Calculated properties

When the Mg-Ta-Ni compound MgTaNi2 (space group P4/mmm, #123) is calculated with r2SCAN meta-GGA, the cell volume per atom is 14.8 Å3/atom.

When a sheet of Sb2SeS2 (+3% biaxial strain in its plane) is calculated with r2SCAN meta-GGA, the electron band mass is 0.24 mₑ.

We ran DFT (PBEsol) on the titanium niobium hafnium silicide Ti2NbHfSi4 (space group Pmmm, #47) (lattice fixed to that of Ti2NbVSi4) and found that its D(E) averaged from about 0.2 eV below to about 0.2 eV above E_F is 0.506 states/eV per atom.

When C22H32O4 (space group P-1, #2) is calculated with HSE06+D3(BJ) (remark: doubtful: it includes the strain energy of another functional's geometry), the formation energy from the elements is -0.19 eV atom⁻¹.

We ran DFT (PBEsol) on the lead chromium fluoride PbCrF6 (space group R-3, #148) and found that its formation energy from the elements is -2.50 eV atom⁻¹.

When the lead manganese chloride PbMn2Cl6 (space group P-31m, #162) (-2% [0001] uniaxial strain) is calculated with PET-OMat-S (machine-learned potential), the ΔE vs. the undeformed cell is 0.870 meV atom⁻¹ and the uniaxial tensile stress (negative in compression) is -0.526 GPa.

When HfTaS3Te (space group P3m1, #156) is calculated with PET-OMat-S (machine-learned potential) (remark: doubtful: it includes the strain energy of another functional's geometry), the formation energy from the elements is -1.05 eV atom⁻¹.

We ran r²SCAN+D3(BJ) on C10H10Br4 (space group P21/c, #14) (at a pressure of 6 GPa) (remark: without LO-TO splitting) and found that its highest optical phonon frequency at Γ is 3226 1/cm.

When Sr4Te3 (space group R-3m) (-2.4% uniaxial strain along [1-100], other dimensions held) is calculated with r²SCAN+D3(BJ)-ATM, the calculated band gap E_g is 0.00 eV.

We ran HSE06 hybrid DFT on the cesium potassium silver carbide CsK2Ag3C6 (space group C2/m, #12) and found that its D_calc is 3.091 g cm⁻³, its mean nearest-neighbour (NN) spacing is 1.914 Å, its a-axis lattice constant is 12.32 Å, its unit cell dimension b is 6.451 Å, its length of lattice vector c is 8.307 Å and its β (conventional cell) is 99.21 degrees.

We ran r2SCAN meta-GGA on BaLuCuAlO5 (space group P4mm, #99) and found that its cell volume per atom is 12.3 Å3/atom.

We ran r2SCAN meta-GGA on PtNi7Ge4 (space group P-3m1) and found that its cell volume per atom is 12.0 Å3/atom.

When TiTa5Al2 (space group P-4m2) is calculated with AM05, the formation energy from the elements is -0.12 eV atom⁻¹.

When the Ti-Mo-Al compound Ti3MoAl2 (space group P-3m1, #164) is calculated with HSEsol, the calculated band gap E_g is 0.00 eV.

We ran MEAM (force field) on the Fe-Co-Ni compound FeCoNi6 (space group Cmcm, #63) (+1% biaxial strain parallel to (010), zero out-of-plane strain) and found that its ΔE vs. the undeformed cell is 2.762 meV atom⁻¹ and its direction-averaged in-plane stress σ_ip (positive for tension) is 3.883 GPa.

When a sheet of ordered W0.5Mo0.5O3 (+0.8% in-plane biaxial strain) is calculated with HSE06 hybrid DFT, the mean nearest-neighbour (NN) spacing is 1.763 Å, the distance between the outermost atomic planes is 6.248 Å, the shortest bond length from W to its first coordination sphere is 1.681 Å and the longest W–neighbour distance in the first coordination sphere is 2.075 Å.

We ran TASK on SiC2N4 (space group Pn-3m) (+1.2% biaxial strain in the (111) plane) and found that its photon energy at which the absorption coefficient reaches 10 μm⁻¹ is 5.666 eV, its reflectance at 589 nm is 5.274 %, its refractive index at 589 nm is 1.596, its extinction coefficient κ (λ = 589 nm) is 0.000, its refractive index at 193 nm is 1.941 and its extinction coefficient κ (λ = 193 nm) is 1.481.

When the sodium indium gallium selenide Na2InGaSe4 (space group Amm2, #38) is calculated with HSE06 hybrid DFT, the calculated band gap E_g is 1.81 eV.

When Be3Zn3S4Te2 (space group P3m1, #156) is calculated with BEEF-vdW, the cell volume per atom is 20.3 Å3/atom.

When chalcopyrite copper gallium telluride (+1% [110] uniaxial strain) is calculated with B1WC, the calculated minimum direct band gap is 1.208 eV. In the lab, unstrained CuGaTe2 (I-42d) shows a band gap of 1.2 eV.

We ran DFT (PBEsol) on Mo2CoPtAl8 (space group R3) (-1.5% biaxial strain in the (10-10) plane) and found that its D(E) averaged from about 0.4 eV below to about 0.4 eV above E_F is 0.385 states/eV per atom, its ΔE vs. the undeformed cell is 6.147 meV atom⁻¹ and its direction-averaged in-plane stress σ_ip (positive for tension) is -4.517 GPa.

We ran DFT (PBEsol) on Ga2AlB2P5 (space group R3m) (+1% uniaxial strain along [0001]) and found that its electron band mass is 0.39 mₑ.

We ran HSE06 hybrid DFT on the Cu-In compound Cu3In2 (space group P-3m1, #164) and found that its calculated band gap E_g is 0.00 eV.

We ran r²SCAN-L on YSc2AlC (space group P4/mmm) and found that its formation energy from the elements is -0.62 eV atom⁻¹.

We ran optB88-vdW on Cu3Au-type Ni3Sn (+1% biaxial strain parallel to (001), zero out-of-plane strain) (remark: doubtful: the average over energy may be far from the value at the Fermi level itself, and can even change the other way) and found that its D(E) averaged from about 0.2 eV below to about 0.2 eV above E_F is 0.757 states/eV per atom.

We ran DFT-LDA on the Mg-Sc-Ni compound MgSc2Ni (space group P4/mmm, #123) and found that its formation energy from the elements is -0.28 eV atom⁻¹.

We ran DFT (PBEsol) on the magnesium zinc vanadium oxide Mg3ZnV2O8 (space group R-3m, #166) (+2.4% [0001] uniaxial strain) and found that its largest on-site spin moment is 0.966 μ_B, its ΔE vs. the undeformed cell is 3.790 meV atom⁻¹ and its uniaxial tensile stress (negative in compression) is 5.176 GPa.

When the nickel gallium selenide Ni5GaSe2 (space group I4/mmm, #139) is calculated with PBEsol+DMFT, the maximum PM-phase persistent d-shell moment is 0.089 μ_B, the largest instantaneous d-shell moment m_inst is 1.026 μ_B and the mass enhancement m*/m is 1.410.

We ran DFT (PBEsol) on YTaN2O (space group Ima2, #46) (remark: without LO-TO splitting) and found that its highest optical phonon frequency at Γ is 913 1/cm.

We ran r²SCANh on NiC2O4 (space group P21/c) (remark: doubtful: the result may have an error that comes from the set-up or the analysis) and found that its median energy of optical transitions is 11.24 eV.

We ran DFT (PBEsol) on the Mn-Fe-Ni compound MnFe2Ni8 (space group C2/m, #12) (uniaxial ε_[100] = +3.6%, ε_⊥ = 0) (remark: doubtful) and found that its ΔE vs. the undeformed cell is 14.13 meV atom⁻¹.

When the titanium gallium oxide Ti6Ga2O (space group Fm-3m, #225) is calculated with SevenNet-0 (machine-learned potential), the softest optical mode frequency at q = 0 (negative if unstable) is 26.05 1/cm.